Formula; Symmetry; System; Functional; Remark; Result; experimental value
triclinic C₂₂H₁₀Cl₄N₂; #2; pressurized to 6 GPa; r²SCAN+D3(BJ); -; volume 9.7 Å³ per atom; C22H10Cl4N2 (P-1) at ambient pressure: volume = 12.57 Å³/atom (174 K, diffraction)
Ge2SnTiO6; Fm-3m; -; r2SCAN meta-GGA; -; theoretical smallest direct gap 2.209 eV; -
C2H10N2OTe3W; P21/c; -; rSCAN; doubtful: it includes the strain energy of another functional's geometry; formation energy -0.34 eV per atom; -
orthorhombic Ag₂Al₅Cu; #65; -; EAM (force field); -; bulk modulus 103 GPa; -